Computed values

With PBE+D3(BJ), we obtain for Ag$_{2}$PNS$_{4}$ (Cm, no. 8) (+1.6% biaxial strain in (001), no Poisson relaxation) a mean distance to the nearest neighbour of 2.035 Å, a shortest distance from N to its first shell of neighbours of 1.643 Å and a longest distance from N to its first shell of neighbours of 1.645 Å.
Calculations on disodium peroxide (Immm, no. 71) (biaxial ε$_{∥}$ = -1.2%, (010) plane) with PBE yield a static permittivity of 5.
Calculations on Ba3SnTi2O9 (P4/mmm) with PBEsol+U (remark: doubtful) yield a hole mass (harmonic mean over directions) of 1.122 m_e.
With PBEsol, we obtain for tetragonal germanium(IV) oxide (under 12 GPa pressure) (remark: without LO-TO splitting) a top optical phonon of 878 cm⁻¹. In the lab, GeO2 (rutile-type, P42/mnm) at ambient pressure shows a highest zone-centre phonon of 873 cm⁻¹ (300 K, micro-Raman spectroscopy).
Calculations on diopside (CaMgSi2O6) (C2/c) (+1.5% uniaxial strain along [010]) with PBE yield a volume of 12 Å³ per atom. In the lab, unstrained CaMgSi2O6 (C2/c) shows a volume of 10.98 Å³/atom (diffraction).
Calculations on ordered Hf$_{0.5}$Zr$_{0.5}$GeO$_{4}$ (I-4, no. 82) with HSE06 yield a calculated band gap of 5.7 eV.
Calculations on NiCo$_{3}$Si$_{4}$ (R3, no. 146) (uniaxial strain ∥ [1-100]: +3%) with PBE yield a lattice constant c of 7.668 Å, a density of 6.484 g/cm³, a mean distance to the nearest neighbour of 2.329 Å, a shortest distance from Si to its first shell of neighbours of 2.315 Å, a longest distance from Si to its first shell of neighbours of 2.838 Å and a mean transverse strain of -0.805 %.
Calculations on B2 platinum manganese with revTPSS (remark: not the ground state) yield a volume of 15 Å³ per atom. Measurements on MnPt (P4/mmm) find a volume of 14.66 Å³/atom (diffraction).
With PBEsol, we obtain for B1 yttrium(III) nitride (uniaxial strain ∥ [110]: -4.5%) a density of 6.133 g/cm³, a mean distance to the nearest neighbour of 2.389 Å, a shortest distance from N to its first shell of neighbours of 2.389 Å, a longest distance from N to its first shell of neighbours of 2.446 Å and a mean transverse strain of 0.940 %. Measurements on unstrained YN (Fm-3m) find a density of 5.89 g/cm³ (X-ray density).
Calculations on AlTiBi$_{2}$O$_{6}$ (Amm2, no. 38) (ε = +2% along [010], all other strain components zero) with PBEsol yield a net moment of 0.1 μB per atom.
With rev-vdW-DF2, we obtain for ditin trioxide (Cmcm, no. 63) (constrained to the Pb$_{2}$O$_{3}$ lattice) a calculated band gap of 1.0 eV.
With PBE, we obtain for ZrTa3C4 (Pmm2) an energy of formation of -0.2 eV per atom.